Calculated properties

optB88-vdW gives Rb$_2$Au$_2$Se$_3$S (space group Amm2) a computed band-gap energy of 0.99 eV.
HSE06 gives Nb3Co (space group Fm-3m) an E$_f$ of 0.20 eV atom⁻¹.
PBEsol predicts that PtAu$_2$ (space group C2/m) (uniaxial [100] strain of +1.2%) has a lowest Γ-point phonon frequency excluding acoustic modes (imaginary reported as negative) of 78.37 cm⁻¹.
HSE06 predicts that Ba4SbAs (space group P4/mmm) (remark: without LO-TO splitting) has a top zone-centre optical mode of 124 cm⁻¹.
HSE06 predicts that SrNbNO$_2$ (space group I4cm) (uniaxial [110] strain of -0.5%) has a strain averaged over the two transverse directions of 0.170 %.
When Ta (Im-3m) is measured, the volume is 18.06 Å³/atom (diffraction). MS-PBEl predicts that bcc Ta has a cell volume per atom of 17.8 A^3/atom.
LDA gives Pd$_4$Ni (space group I4/mmm) (uniaxial [110] strain of +1%) a DOS within ~0.2 eV of E$_F$ of 1.817 states/eV per atom, a spin polarization ratio near the Fermi energy of -32.97 % and a highest spin magnetic moment among all atomic sites of 0.806 Bohr magnetons.
r2SCAN gives InAu2AsS4 (space group P1) a G$_{VRH}$ of 8.26 GPa, a VRH Young's modulus of 21.25 GPa, an isotropic Poisson ratio (VRH) of 0.286, a longitudinal sound velocity v$_l$ (polycrystalline) of 2.214 km s⁻¹ and a v$_t$ (polycrystal) of 1.212 km s⁻¹.
PBEsol gives ZrMoIr$_6$ (space group P4/mmm) an elastic stiffness coefficient c$_{33}$ of 555.0 GPa, an elastic stiffness coefficient c$_{44}$ of 260.6 GPa, an isotropic Poisson ratio (VRH) of 0.236, a longitudinal sound velocity v$_l$ (polycrystalline) of 5.689 km s⁻¹, a v$_t$ (polycrystal) of 3.342 km s⁻¹ and a θ$_D$ from elastic constants of 450.0 K.
PET-OMAD-S (machine-learned potential) gives BeCd$_2$ZnTe$_4$ (space group R3m) a cell volume per atom of 29.5 A^3/atom.
PBEsol gives Zr$_3$Ti$_3$C$_4$ (space group C2) a DOS within ~0.2 eV of E$_F$ of 0.623 states/eV per atom, a G$_{VRH}$ of 81.98 GPa, a VRH Young's modulus of 215.3 GPa, an isotropic Poisson ratio (VRH) of 0.313, a longitudinal sound velocity v$_l$ (polycrystalline) of 7.236 km s⁻¹ and a v$_t$ (polycrystal) of 3.775 km s⁻¹.
PBEsol predicts that ZrAgZn (space group P-6m2) has a computed band-gap energy of 0.00 eV.
In experiments on La2S3 (phase not stated), the band gap is 2.77 eV. RS-DDH predicts that La2S3 (space group C2/m) has a computed band-gap energy of 3.42 eV.
rVV10 predicts that Hf$_2$Zr$_3$Zn (space group P4/mmm) has an E$_f$ of -0.07 eV atom⁻¹.
PBEsol predicts that NaGaIn$_2$Br$_6$ (space group R$\bar{3}$) (lattice fixed to that of NaGaIn$_2$Cl$_6$) (remark: without LO-TO splitting) has a top zone-centre optical mode of 253 cm⁻¹.
HSE06 gives CaAl2Cu4 (space group I4/mmm) a DOS within ~0.2 eV of E$_F$ of 0.249 states/eV per atom.